According to r2SCAN+U, Bi2ZnFeO6 [Pm] has a largest atomic moment of 3.35 μB, a magnetisation of 0.00 T and a lead of parallel spins over the best other order of -15 meV per magnetic atom.
According to r²SCAN, RbFeBr3 [Ibam] has a net magnetic moment of 0.00 μB per atom.
At the GGA-PBE level, Dy2Rh2Sn [P4/mbm] shows a formation energy of -0.80 eV per atom.
According to r²SCAN, Ba2ScVO6 [Fm-3m] has a density of 5.95 g/cm³, an energy above competing phases of 83 meV/atom and a cohesive energy of 6.20 eV/atom.
According to rev-vdW-DF2, HSBr [P21] has a density of 3.15 g/cm³ and an energy above competing phases of 87 meV/atom.
At the HSE level, LiFeTcO4 [Imma] shows a density of 5.02 g/cm³.
At the r2SCAN+U+rVV10 level, Na3Mn2FeO6 [C2/m] shows a calculated band gap of 1.37 eV.
At the HSEsol level, Ba3Ge7S17 [P1] shows a calculated band gap of 2.56 eV.
At the r²SCAN level, CoBeSi [I4mm] shows a density of 5.47 g/cm³, an energy above competing phases of 25 meV/atom, a cohesive energy of 4.72 eV/atom and a states at Fermi level of 0.67 per eV per atom.
At the r2SCAN+rVV10 level, SrHfS2 [P63/mmc] shows a formation energy of -1.88 eV per atom.
At the r²SCAN level, Li2Ca2BeO4 [C2/m] shows a formation energy of -2.57 eV per atom.
According to GGA-PBE, NdNiGa2 [Cmmm] has a bulk modulus of 89 GPa.
At the r²SCAN level, SrZnSi2N4 [P-62c] (anion: N) shows an energy of hydrolysis to NH3 of -1.82 eV per H₂O.
Measurements on BiNbO4 (phase not stated) find a density of 7.297 g/cm³ (from XRD lattice parameters). According to r²SCAN, BiNbO4 [Pnc2] has a density of 7.38 g/cm³, an energy above competing phases of 37 meV/atom and a cohesive energy of 5.61 eV/atom.
According to r²SCAN, Cu2ZnAl2 [P-3m1] has a bulk modulus of 118 GPa.
At the GGA-PBE level, Ni6AlSi2 [P-62m] shows a bulk modulus of 186 GPa.
According to r2SCAN+rVV10, FePS4 [P21/m] has a largest atomic moment of 2.73 μB, a magnetisation of 0.29 T and a lead of parallel spins over the best other order of 5 meV per magnetic atom.
According to r2SCAN+U, VBO4 [I-4] (no spin) has a density of 2.50 g/cm³.
At the Slack's formula on r2SCAN+rVV10's elastic constants level, SrV2O6 (strontium metavanadate) [C2/m] shows a lattice thermal conductivity at 300 K by Slack's formula of 1.4 W/(m K).
According to GGA-PBE, GdCuZn [Pnma] has a density of 8.18 g/cm³, an energy above competing phases of -7 meV/atom, a cohesive energy of 3.10 eV/atom and a states at Fermi level of 0.61 per eV per atom.
According to GGA-PBE, Fe3B (triiron boride) [I-42m] has a formation energy of -0.21 eV per atom.
At the r²SCAN level, BeZrN2 [P21/c] shows a density of 5.31 g/cm³, an energy above competing phases of 99 meV/atom and a cohesive energy of 6.23 eV/atom.
According to HSE, Cs2Pb2S3 [R-3m] has a calculated band gap of 1.28 eV.
At the r²SCAN level, Mn2Rh2B [P4/mmm] shows a volume of 13.3 Å³ per atom.
At the r²SCAN level, LaTc2C2 [I4/mmm] (no spin) shows a calculated band gap of 0.00 eV.
According to r²SCAN, LuRhGe [P-62m] has a net magnetic moment of 0.00 μB per atom.
At the the Hubbard-I limit (on PBEsol, with multiplets scaled to measurement) level, Eu2Hf2O7 [P-4m2] shows a charge-transfer energy from the filled bands to the 4f shell of 3.3 eV and a valence of the lanthanide in the Hubbard-I limit of 3.
According to r2SCAN+rVV10, CsSnAsSe3 [R3m] has a volume of 33.3 Å³ per atom.
At the r2SCAN+U level, MnTcI2Br4 [C2] shows a calculated least direct gap of 1.33 eV.
At the r2SCAN+U level, FeVO3 [Cc] shows a volume of 10.2 Å³ per atom.
According to r2SCAN+rVV10, Ta5ReSe3 [Pmmn] has a density of 13.15 g/cm³, an energy above competing phases of 116 meV/atom, a cohesive energy of 6.94 eV/atom and a states at Fermi level of 0.43 per eV per atom.
According to HSE, SrGe4O9 [P321] has a formation energy of -1.96 eV per atom.